DFT results

| formula | symmetry | system | theory | result | experiment |
|---|---|---|---|---|---|
| 10H-SiC | P3m1 | (10-10) biaxial strain, ε = -0.5% | DD-r²SCANH | computed E_g^dir 4.475 eV | unstrained SiC (cubic, F-43m): smallest direct gap = 6.0 eV (300 K) |
| GaAl2N3 | Imm2 | on the lattice of ScAl2N3 | HSE06 | computed E_g^dir 3.880 eV | GaAl2N3 (alloy, P63mc): band gap = 4.87 eV (film, optical transmittance and reflectance) |
| MgHg2Se3 | Cmc21 | - | HSE06 | computed E_g^dir 1.098 eV; m_h* (harmonic average over directions) 0.271 m_e | - |
| CsRb3Sr2Ca2As4 | Fmm2 | at 1 GPa | HSE06 | computed E_g^dir 2.041 eV | - |
| Cu2ZnZrSe4 | I-42m | +3% [001]/[100] shear strain | HSE12 | computed E_g^dir 2.167 eV | - |
| LiAgSe | Cmme | using the LiAgS cell parameters | r2SCAN | computed E_g^dir 2.494 eV | - |
| CaAgSeI | R-3m | - | LDA (VWN) | computed E_g^dir 1.426 eV | - |
| ordered InOI0.75Br0.25 | Cm | - | DD-r²SCANH+SOC | computed E_g^dir 2.383 eV | - |